Within r²SCAN+D4, fluorosilane (No. 14) (shear strain of +2.25% between the [001] and [010] directions) (remark: doubtful) is found to have a hole conductivity effective mass (directional harmonic mean) of 2.455 m_e. BiInNa (No. 1) was studied in r2SCAN, where its DOS within ~0.2 eV of E_F equals 0.055 states/eV per atom. Within BLYP, Al2Au5Ca2 (No. 123) (+0.5% equibiaxial strain in (100)) is found to have a volume of 22 Å³ per atom. Al2In2P3Sb (No. 160) (-3% equibiaxial strain in (11-20)) was studied in PBEsol, where its DOS within ~0.2 eV of E_F equals 0.087 states/eV per atom, its strain energy E_s equals 16.42 meV/atom and its average of the two in-plane principal stresses (tension taken as positive) equals -3.520 GPa. O6PdTa2 (No. 136) was studied in PET-OMat-S (machine-learned potential), where its G_VRH equals 70.37 GPa, its VRH Young's modulus equals 187.7 GPa, its elastic stiffness constant C11 equals 243.6 GPa, its elastic stiffness constant C12 equals 162.6 GPa, its elastic stiffness constant C13 equals 143.3 GPa and its elastic stiffness constant C33 equals 316.1 GPa. Within MACE-MPA-0 (machine-learned potential), Ba4Bi3LiO12 (No. 229) (+2% axial strain in the [111] direction) is found to have a volume of 16 Å³ per atom. Sc3Y2Ga2N7 (R3m) (at 6 GPa) was studied in PBEsol (remark: doubtful: the gap is so narrow that the bands may be inverted), where its effective mass of electrons equals 0.32 m_e. Within r2SCAN, germanium dioxide (No. 14) is found to have a volume of 18 Å³ per atom. In the lab, GeO2 (P42/mnm) shows a volume of 9.26 Å³/atom (diffraction). GeV5 (No. 189) was studied in PBEsol+DMFT, where its largest screened d-shell local moment in the paramagnetic phase equals 0.300 μB, its largest instantaneous d-shell moment m_inst equals 1.939 μB and its quasiparticle mass renormalization equals 1.358. Nb10Sn7 (No. 162) was studied in PBEsol, where its DOS within ~0.4 eV of E_F equals 0.653 states/eV per atom, its G_VRH equals 62.24 GPa, its VRH Young's modulus equals 165.1 GPa, its elastic stiffness constant C11 equals 257.7 GPa, its elastic stiffness constant C12 equals 108.2 GPa and its elastic stiffness constant C13 equals 111.6 GPa. CoV (No. 221) (-0.5% axial strain in the [110] direction) was studied in MEAM (force field), where its volume equals 11 Å³ per atom. Within HSE06, AlMo4Sn (No. 97) (remark: without LO-TO splitting) is found to have a highest phonon wavenumber at q = 0 (without LO–TO splitting) of 453 1/cm.